DFT results

rhombohedral BiAlO₃ (R3̄), under 4.5 GPa | DFT-HSE06 | computed minimum direct energy gap 4.184 eV
monoclinic HfSnTe₂Se₂ (C2), uniaxial [100] strain of +0.75% | DFT-r2SCAN | computed minimum direct energy gap 0.723 eV
cubic perovskite BaZrO₃, -1% isotropic strain within the (111) plane | GW (G₀W₀@PBEsol) | computed minimum direct energy gap 4.893 eV [expt.: unstrained BaZrO3 (cubic perovskite, Pm-3m): smallest direct gap 4.86 eV (UV-visible transmittance)]
Sc2Se2Te, sheet | DFT-PBE | computed minimum direct energy gap 1.115 eV
hexagonal La2O3 (P-3m1) | RPBE | computed minimum direct energy gap 4.092 eV [expt.: La2O3 (C-form, Ia-3): optical gap 5.6 eV (film, onset of strong absorption, UV absorption edge)]
orthorhombic MgSeO₄ (Cmcm), with the lattice vectors of MnSeO₄ | PBE+U | computed minimum direct energy gap 3.126 eV
zinc-blende Si₀.₅Ge₀.₅ | GFN1-xTB (tight binding) | computed minimum direct energy gap 1.857 eV
CaFe2O4-type CaCo₂O₄, uniaxial [100] strain of +0.5% | DFT-HSE06 | computed minimum direct energy gap 3.491 eV
MgCdGeSiO6 (R3), +1.5% biaxial strain in the (0001) plane | DFT-r2SCAN | computed minimum direct energy gap 3.795 eV
orthorhombic ZrSiO₄ (Ima2), under 3 GPa | DFT-HSE06 | computed minimum direct energy gap 5.992 eV
trigonal YAl₃N₄ (P3m1) | DFT-PBEsol | computed minimum direct energy gap 2.578 eV
orthorhombic ordered Mg₀.₇₅Zn₀.₂₅O (Cmmm), -3% isotropic strain within the (001) plane | WC | computed minimum direct energy gap 3.636 eV
orthorhombic LaAsTe (Pnma) | HSE06@PBE | computed minimum direct energy gap 0.441 eV
monoclinic ordered Sn₀.₅Si₀.₅O₂ (Pc), uniaxial [010] strain of +2% | HSE06@PBE | computed minimum direct energy gap 5.159 eV
rhombohedral LiAsF₆ (R3̄), -1.6% isotropic strain within the (0001) plane | PBE0@PBE | computed minimum direct energy gap 9.071 eV
tetragonal Zn₆S₅Se (P4̄m2), uniaxial [110] strain of +4.5% | HSE06@PBE | computed minimum direct energy gap 2.962 eV
monoclinic ordered Hf₀.₅Ti₀.₅O₂ (P2/c) | DFT-PBE | computed minimum direct energy gap 2.918 eV
monoclinic ordered Sn₀.₅Ge₀.₂₅Si₀.₂₅O₂ (C2), uniaxial [100] strain of -1.5% | HSE06@PBE | computed minimum direct energy gap 4.427 eV
CaGaGeH (P3m1) | DFT-PBE | computed minimum direct energy gap 0.809 eV
stannite-type Cu₂HgGeS₄, under biaxial strain of +2.25% in the (001) plane, other dimensions fixed | HSE03 | computed minimum direct energy gap 0.714 eV [expt.: unstrained Cu2HgGeS4 (high-temperature orthorhombic, Pmn21): band gap 1.6 eV]
orthorhombic Ga₂AlAs₃ (Imm2), -2% isotropic strain within the (001) plane | HSE06@PBE | computed minimum direct energy gap 1.825 eV
4H-Ge (P6₃/mmc), under biaxial strain of +3% in the (101̄0) plane, other dimensions fixed | PBEsol0 | computed minimum direct energy gap 0.809 eV
hexagonal AlB₃P₄ (P6̄m2) | DFT-HSE06 | computed minimum direct energy gap 1.114 eV
rhombohedral YZnGaO₄ (R3m), +1.6% isotropic strain within the (101̄0) plane | LDA (VWN) | computed minimum direct energy gap 2.341 eV